| Crystal | Space group | System | Functional | Remark | Result | observed |
|---|---|---|---|---|---|---|
| Tl4GeSb2Te | I-42m | - | GGA-PBEsol | - | electronic DOS in a window of about ±0.2 eV centered on the Fermi energy 0.098 states/eV per atom; G<sub>H</sub> 14.15 GPa; E<sub>Hill</sub> 37.40 GPa; second-order elastic constant C<sub>11</sub> 46.42 GPa; second-order elastic constant C<sub>12</sub> 29.27 GPa; second-order elastic constant C<sub>13</sub> 28.89 GPa | - |
| RePd<sub>8</sub> | I4/mmm, No. 139 | - | r2SCAN meta-GGA | - | electronic DOS in a window of about ±0.2 eV centered on the Fermi energy 0.938 states/eV per atom | - |
| GaAl<sub>3</sub>N<sub>3</sub>As | Pm, No. 6 | - | HSE06 hybrid DFT | - | electronic DOS in a window of about ±0.2 eV centered on the Fermi energy 0.057 states/eV per atom | - |
| Pt<sub>2</sub>Cu<sub>3</sub> | R-3m, No. 166 | under biaxial strain of -2.4% in the (0001) plane | vdW-DF-C09 | - | electronic DOS in a window of about ±0.2 eV centered on the Fermi energy 0.339 states/eV per atom; E<sub>strain</sub> 21.86 meV/atom; average in-plane stress (tensile positive) -12.12 GPa | - |
| BaPd2Sn | R-3m | - | WC | - | electronic DOS in a window of about ±0.2 eV centered on the Fermi energy 0.614 states/eV per atom; mean carrier speed at the Fermi energy 5.848 10⁵ m/s | - |
| Ru<sub>2</sub>Ni | P-3m1, No. 164 | under biaxial strain of +0.8% in the (0001) plane | r2SCAN meta-GGA | - | electronic DOS in a window of about ±0.2 eV centered on the Fermi energy 1.364 states/eV per atom; mean carrier speed at the Fermi energy 3.730 10⁵ m/s; directionally averaged bare plasma frequency 7.443 eV; in-plane Drude plasma frequency 8.031 eV; c-axis unscreened plasma energy 6.097 eV; direction-averaged resistivity scaling figure of merit (ρ<sub>0λ</sub>) 4.419 10⁻¹⁶ Ω m² | - |
| Ti2Nb4N3 | Cm | - | HSE06 hybrid DFT | - | electronic DOS in a window of about ±0.2 eV centered on the Fermi energy 0.268 states/eV per atom | - |
| YAu2 | I4/mmm | - | LDA (VWN) | - | electronic DOS in a window of about ±0.2 eV centered on the Fermi energy 0.361 states/eV per atom; mean carrier speed at the Fermi energy 6.624 10⁵ m/s | - |
| Cu3Au-type Mn<sub>3</sub>Ge | - | +2.4% [001] uniaxial strain | r²SCAN+SOC | - | electronic DOS in a window of about ±0.2 eV centered on the Fermi energy 0.649 states/eV per atom; largest single-site spin moment (m<sub>max</sub>) 3.211 Bohr magnetons; magnitude of the largest atomic orbital magnetic moment 0.004 Bohr magnetons | unstrained Mn3Ge (Pm-3m): ordered moment = 0.87 μB (powder, for Mn, saturation magnetisation per Mn) |
| Mg2Ir3Sb | P-3m1 | - | vdW-DF-cx | doubtful: the average over energy may be far from the value at the Fermi level itself, and can even change the other way | electronic DOS in a window of about ±0.2 eV centered on the Fermi energy 0.493 states/eV per atom | - |
| Au2AgCoIn2 | C2 | - | r2SCAN meta-GGA | not the ground state | electronic DOS in a window of about ±0.2 eV centered on the Fermi energy 0.296 states/eV per atom; spin polarisation in the vicinity of the Fermi level -18.69 %; largest single-site spin moment (m<sub>max</sub>) 2.040 Bohr magnetons | - |
| CoCuAu<sub>8</sub> | Cmmm, No. 65 | - | HSE06 hybrid DFT | not the ground state; doubtful | electronic DOS in a window of about ±0.2 eV centered on the Fermi energy 0.238 states/eV per atom | - |
| Hf2Nb2C3N | Pmmm | - | HSE06 hybrid DFT | - | electronic DOS in a window of about ±0.2 eV centered on the Fermi energy 0.192 states/eV per atom | - |
| LaTi<sub>2</sub>Si<sub>2</sub>C | P4/mmm, No. 123 | lattice fixed to that of LaV<sub>2</sub>Si<sub>2</sub>C | r2SCAN meta-GGA | - | electronic DOS in a window of about ±0.2 eV centered on the Fermi energy 0.370 states/eV per atom | - |
| MoPt<sub>2</sub>Ni | P4/mmm, No. 123 | - | DFT-LDA | - | electronic DOS in a window of about ±0.2 eV centered on the Fermi energy 1.577 states/eV per atom; mean carrier speed at the Fermi energy 2.663 10⁵ m/s; largest single-site spin moment (m<sub>max</sub>) 0.000 Bohr magnetons | - |
| NbNiAl2 | Pmmn | - | HSEsol | - | electronic DOS in a window of about ±0.2 eV centered on the Fermi energy 0.384 states/eV per atom | - |